LaTaO₄ in I4₁/a, No. 88, at 20 GPa by r²SCAN → theoretical band gap 4.94 eV
ZnO in P3m1, +2.4% biaxial strain in the (0001) plane by M08-HX → theoretical band gap 5.81 eV; vs experiment: unstrained ZnO (phase not stated): band gap = 3.4 eV (Zn-excess phosphor)
β-InSe in P63/mmc by HSE06+D3 → theoretical smallest direct gap 1.282 eV; vs experiment: band gap = 1.34 eV (as the energy of the lowest free exciton, at 17 K, by optical absorption, on a single crystal)
ZrSe₃ in Cmcm, No. 63 by GFN1-xTB (tight binding) → density of states within about 0.2 eV of the Fermi level 0.066 states/eV per atom
K₂RuO₂F₄ in C2/m, No. 12 by r²SCAN (remark: doubtful: two programs disagree under PBEsol) → volume 14.5 Å³/atom
Co₂Pt₂Ni in Imm2, No. 44 by EAM (force field) → volume 12.5 Å³/atom
Co₂Pt₂PdNi in P4mm, No. 99, -0.75% biaxial strain in the (001) plane by EAM (force field) → volume 12.9 Å³/atom
Th₂NAsO in P1, No. 1 by r²SCAN+rVV10 → formation energy -2.58 eV/atom
Pb₃AsO₄F₃ in P1, No. 1 by vdW-DF-C09 (remark: doubtful) → hole mass (harmonic mean over directions) 1.612 m_e
L21 VFe₂Al, +1% biaxial strain in the (001) plane by SCAN → volume 11.4 Å³/atom
W₅Co in Cmmm, No. 65, -1.5% uniaxial strain along [100] by r²SCAN → density of states within about 0.2 eV of the Fermi level 0.515 states/eV per atom, spin polarisation near the Fermi level 6.68 %, largest spin moment on one atom 1.765 μB
V₅CuSi₂ in P4̄m2, No. 115 by PET-OMat-S (machine-learned potential) → shear modulus (Hill average) 58.73 GPa, Young's modulus (Hill average) 157.8 GPa, elastic constant C11 233.2 GPa, elastic constant C12 169.8 GPa, elastic constant C13 98.05 GPa, elastic constant C33 318.3 GPa
Mg₃HfTi₂Ag₆ in Cmmm, No. 65, -2% uniaxial strain along [100] by MS-PBEl → theoretical band gap 0.00 eV
Ta₂Te₃ in C2/m, No. 12, -1% biaxial strain in the (001) plane by r²SCAN+D3(BJ) → longest distance from Te to its first shell of neighbours 2.884 Å, strain normal to the (001) plane 0.235 %
LuAgSSe in C2/m, No. 12 by HSE06 → theoretical smallest direct gap 2.856 eV
CuAgC₈N₆ in Cm, No. 8 by r²SCAN+D3(BJ) → lattice constant b 7.871 Å, lattice constant c 5.974 Å, density 2.580 g/cm³, mean distance to the nearest neighbour 1.299 Å, β of the conventional cell 118.7 °
ordered MgSe₀.₅Te₀.₅ in P4̄m2, No. 115 by GLLB-SC → theoretical band gap 3.97 eV
Sc5Co4Ga in P4/mmm by PBEsol → density of states within about 0.2 eV of the Fermi level 0.510 states/eV per atom, spin polarisation near the Fermi level 15.20 %, largest spin moment on one atom 0.378 μB
Mn4Pd5 in I4/mmm by HSE06 (remark: not the ground state) → net magnetic moment 2.08 μB/atom
AlB₂ in P6/mmm, No. 191, +1.2% shear strain between [11-20] and [1-100] by HSE06 → theoretical band gap 0.00 eV
MgPb₃Sn₂S₆ in P3m1, No. 156, -1.5% biaxial strain in the (0001) plane by r²SCAN → energy relative to the unstrained cell 3.300 meV/atom, mean in-plane stress, positive in tension -1.426 GPa
LaCuSb2O7Cl in P4/mmm, at 3 GPa by r²SCAN → change in volume -2.087 %
V₆C₃B in R3, No. 146 by HSE06 → theoretical band gap 0.00 eV
ordered KI₁.₅Br₀.₅ in C2/m, No. 12 by LDA → theoretical band gap 1.73 eV
ordered NbPtS₃.₅Te₀.₅ in Pm, No. 6 by rVV10 → formation energy -0.65 eV/atom
Ti₂NbMoSe₈ in Cm, No. 8, +1% biaxial strain in the (100) plane by rVV10 → longest distance from Ti to its first shell of neighbours 2.650 Å, strain normal to the (100) plane -0.703 %
Sn₂InTe₄ in P2/m, No. 10 by r²SCAN → elastic Debye temperature 184.4 K
MgAg₂ZrSe₄ in I4̄, No. 82 by CHGNet 0.3.0+D3(BJ) (machine-learned potential) → volume 27.1 Å³/atom
HfSn₂SiO₈ in Pmmn, No. 59 by r²SCAN → onset of strong absorption (10 per μm) 4.965 eV, reflectance at 589 nm 11.39 %, refractive index at 589 nm 2.019, extinction coefficient at 589 nm 0.000, refractive index at 193 nm 2.490, extinction coefficient at 193 nm 0.540
Ga2Al2PAs3 in P3m1 by r²SCAN → hole mass (harmonic mean over directions) 0.236 m_e
Sc₂Fe₂Ge₃ in Cmcm, No. 63 by r²SCAN+rVV10 → net magnetic moment 0.71 μB/atom
V₂Sn₃S₁₀ in C2/m, No. 12, on the lattice of V2Sn3Se10 by HSE06+D3(BJ) → theoretical smallest direct gap 0.630 eV